Computed values

DFT (PBE) run on orthorhombic TiCr2Ge6 (space group C222), -4.5% biaxial strain parallel to (001) finished: cell volume per atom = 13.9 Å^3/atom
GFN1-xTB (tight binding) run on trigonal Nb2W2SSe7 (space group P3m1) finished: D(E) averaged from about 0.4 eV below to about 0.4 eV above EF = 0.568 states/eV per atom
DFT-LDA run on monoclinic CdZn3S3Se (space group Cm), -0.8% biaxial strain parallel to (001) finished: directional harmonic mean hole mass ⟨1/mh*⟩⁻¹ = 0.315 m0, energy difference ΔE with respect to the unstrained lattice = 0.809 meV per atom, mean in-plane stress σ∥ (positive = tensile) = -0.796 GPa
DFT (PBE) run on monoclinic NbTiO4 (space group Pc) (remark: doubtful) finished: D(E) averaged from about 0.4 eV below to about 0.4 eV above EF = 0.464 states/eV per atom, spin polarization ratio near the Fermi energy = 56.87 %
DFT (PBEsol) run on layered LiNiO2, +1.2% biaxial strain parallel to (0001) finished: length of lattice vector a = 2.892 Å, lattice parameter c = 13.87 Å, ρ_calc = 4.840 g cm⁻³, mean NN distance = 1.994 Å, shortest center-to-vertex distance in the Ni coordination polyhedron = 1.954 Å, longest Ni–X distance (X = first-shell neighbor) = 1.954 Å [experiment: unstrained LiNiO2 (O3 layered, rhombohedral, R-3m): a = 2.887, c = 14.227 Å; unstrained LiNiO2 (R-3m): density = 4.8 g/cm³]
PET-OMat-S (machine-learned potential) run on trigonal Ag2CuSn (space group P3m1) finished: G_Hill = 9.56 GPa, VRH-averaged elastic modulus E = 27.50 GPa, C11 = 83.51 GPa, C12 = 73.36 GPa, C13 = 60.67 GPa, C33 = 121.3 GPa
GFN1-xTB (tight binding) run on orthorhombic Sn2GeSi (space group Pmm2), -2% biaxial strain parallel to (001) finished: energy difference ΔE with respect to the unstrained lattice = 5.503 meV per atom, mean in-plane stress σ∥ (positive = tensile) = -1.506 GPa
r2SCAN meta-GGA run on tetragonal In2AsAlN4 (space group I-4) finished: cell volume per atom = 14.1 Å^3/atom
DFT (PBEsol) run on orthorhombic LiHS (space group Ama2), +6.75% shear, axes [001] and [010] finished: computed energy gap = 3.25 eV
DFT (PBEsol) run on tetragonal CdHgTe2 (space group P-4m2), at a pressure of 4 GPa finished: volume change = -7.625 %
PET-OMat-S (machine-learned potential) run on RbN2 (space group I4/mmm), -0.75% biaxial strain in the (100) plane finished: lowest zone-center optical phonon frequency (negative if imaginary) = 136.7 1/cm
MACE-MPA-0+D3(BJ) (machine-learned potential) run on cuprite-type Ag2O, +0.8% biaxial strain parallel to (110) (remark: without LO-TO splitting) finished: highest Γ-point phonon frequency = 522 1/cm [experiment: unstrained Ag2O (Pn-3m): highest zone-centre phonon = 540 cm⁻¹ (powder, 300 K, far-infrared absorption)]